Simulation summary

Crystal, Symmetry, Case, Theory, Remark, Result, measured
Cs2AlF5, P4/mmm, "Ga substituting for Al, 1 in 4", hybrid DFT (HSE06), doubtful: it includes the strain energy of another functional's geometry, substitutional energy 3.57 eV, -
Fe4CoNi11, P4/mmm, -, DFT-PBEsol, -, elastic stiffness constant C13 178.7 GPa; elastic stiffness constant C33 329.3 GPa; elastic stiffness constant C44 158.4 GPa; maximum site-projected spin moment 2.865 μB; Voigt-Reuss-Hill Poisson ratio ν_VRH 0.284, -
Ge1 Si1 Sn2, I-42d, -, hybrid DFT (HSE06), -, atomic volume 27.9 Å3/atom, -
LuVO3, Pnma, -, WC, -, net spin moment 0.40 μ_B/atom, -
C2 In1 Sn1 Y4, P-6m2, "neutral antisite Y on the In sublattice, 32-atom cell", DFT (r2SCAN), -, average DOS within approximately ±0.4 eV of the Fermi level 0.416 states/eV per atom, -
Ag4 Si1, P-42_1c, "(110) slab, 7.7 Å film", v2-sregTM, doubtful, average DOS within approximately ±0.2 eV of the Fermi level 0.242 states/eV per atom, -
Bi1 F1 S1, Pnma, "Sn-for-Bi substitution, 1 in 8", r2SCAN+D3(BJ)-ATM, -, M_tot per cell 1 μB; maximum site-projected spin moment 0.188 μB, -
I1 O2 Pb1 Sb1, P2_1/m, -, MACE-MPA-0 (machine-learned potential), -, atomic volume 24.9 Å3/atom, -
Cs3 F3 O3 Te1, R3, "Cl-for-O substitution, 1 in 9", hybrid DFT (HSE06), -, calculated maximum bandgap in the neighbourhood of the Fermi energy 2.086 eV; calculated occupied-unoccupied gap 1.696 eV; M_tot per cell 1 μB; maximum site-projected spin moment 0.161 μB, -
3R-copper indium oxide, -, "P-for-O substitution, 1 in 14", DFT (LDA), -, M_tot per cell 0.999 μB; maximum site-projected spin moment 0.185 μB, -
Co2 Ni3 Pd2, Imm2, "(110) slab, 10.4 Å film", r2SCAN+rVV10, -, average DOS within approximately ±0.2 eV of the Fermi level 0.872 states/eV per atom; near-E_F spin polarization -68.31 %; maximum site-projected spin moment 2.178 μB, -
SnSi3C2Ge2, P3m1, "neutral Sn vacancy (site 2 of 2), 48-atom cell", DFT-PBEsol, -, average DOS within approximately ±0.4 eV of the Fermi level 0.170 states/eV per atom, -
Cu1 Pt1 Sb1, F-43m, "(110) slab, 12.9 Å film", AM05, -, average DOS within approximately ±0.2 eV of the Fermi level 0.472 states/eV per atom, -
Ga2 Pt4 Sr1, P4_2/mnm, "(001) slab, 6.0 Å film", hybrid DFT (HSE06), -, work function 4.15 eV, -
Co5 Mo1 Nb1 Pt1, P1, -, PET-OMat-S (machine-learned potential), -, atomic volume 12.5 Å3/atom, -
Au4CuGa2, Pbam, "(010) surface, 12.0 Å film", SevenNet-l3i5 (machine-learned potential), -, surface energy per unit area 0.74 J m-2, -
Ge3Se4, C2/m, "(110) surface, 10.7 Å film", PET-OMAD-S (machine-learned potential), -, surface energy per unit area 0.24 J m-2, -
In2 Pd3 Sb1, Cmcm, "(100) slab, 12.2 Å film", PET-OMat-S (machine-learned potential), -, surface energy per unit area 0.78 J m-2, -
C1 In2 N1 V4, P-3m1, "(10-10) slab, 7.8 Å film", DFT-PBEsol, -, average nearest-neighbor distance 2.176 Å; slab thickness d between the centres of the outermost atoms 7.347 Å; minimum distance between any two atoms 1.885 Å, -
La2Pd4Ga3Al, P-4m2, -, DFT (r2SCAN), -, lattice constant a 4.410 Å; c-axis lattice parameter 10.09 Å, -
orthorhombic antiperovskite Ba3SiO, -, -, DFT-PBEsol, -, calculated E_g 0.22 eV, "band gap = 0.62 eV (orthorhombic inverse perovskite, ceramic, 300 K, diffuse reflectance)"
ytterbium oxysulfide, P-3m1, -, DFT (r2SCAN), -, atomic volume 15.3 Å3/atom, -
P1 Sc3 Te1, P2_1/m, "(010) slab, 5.8 Å film", hybrid DFT (HSE06), doubtful: it includes the strain energy of another functional's geometry, surface energy per unit area 1.29 J m-2, -
Ni1 Se6 V2, C2/m, "2D sheet, 2 layers", rVV10, -, cleavage energy 0.50 J m-2, -